DFT results

With r²SCAN+SOC, we obtain for a (010)-oriented surface of PbSnS2 (C2/m) (12.3 Å film) (remark: doubtful: the cells may differ in a second way, such as a distortion that only some of them made, so their differences needn't come from the stated change) an E_vac − E_CBM of 3.74 eV.

With BEEF-vdW, we obtain for a (110)-oriented surface of cadmium fluoride (CdF2) (P42/mnm) (10.8 Å film) an E_vac − E_CBM of 5.52 eV. Experimentally, CdF2 (fluorite, Fm-3m) has an electron affinity of 4 eV (single crystal, photoemission yield).

With PBEsol, we obtain for a (010)-oriented surface of Sc2Ag2SnS6 (C2/m) (16.7 Å film) an E_vac − E_CBM of 4.52 eV.

With r2SCAN, we obtain for a (100) film of CsCdAs (about 9 Å thick (on the ordered crystal's own axes), with P for the outermost As) an E_vac − E_CBM of 2.01 eV.

Calculations on Cu incorporated on the Zn sublattice in a sheet of SnZnS2 (1 in 8) with r2SCAN (remark: doubtful) yield an E_vac − E_CBM of 5.69 eV.

Calculations on a (010)-oriented surface of Ba2CN2Br2 (C2/m) (4.6 Å film) with HSE06 yield an E_vac − E_CBM of 1.65 eV.

With r²SCAN+D3(BJ), we obtain for the (001) surface of Ga4SiO8 (C2/m) (15.1 Å film) an E_vac − E_CBM of 5.13 eV.

With LDA+U, we obtain for an ultrathin sheet of FePb2C6N6 (P-3) (2 layers) an E_vac − E_CBM of 1.32 eV.

With HSE06, we obtain for an ultrathin sheet of germanium monosulfide (GeS) (P63mc) (2 layers) (remark: doubtful) an E_vac − E_CBM of 4.99 eV. When GeS (Pnma) is measured, the electron affinity is 4.11 eV (photoemission ionisation energy minus band gap).

With PBEsol+D3(BJ), we obtain for the (110) surface of Rb2LiAlH6 (Fm-3m) (11.3 Å film) an E_vac − E_CBM of 2.08 eV.

With r2SCAN, we obtain for a (100)-oriented surface of TlCuBiCl6 (C2) (13.8 Å film) an E_vac − E_CBM of 6.14 eV.

With PBEsol, we obtain for a (001)-oriented surface of scandium tantalate (ScTaO4) (P21) (15.4 Å film) an E_vac − E_CBM of 1.26 eV.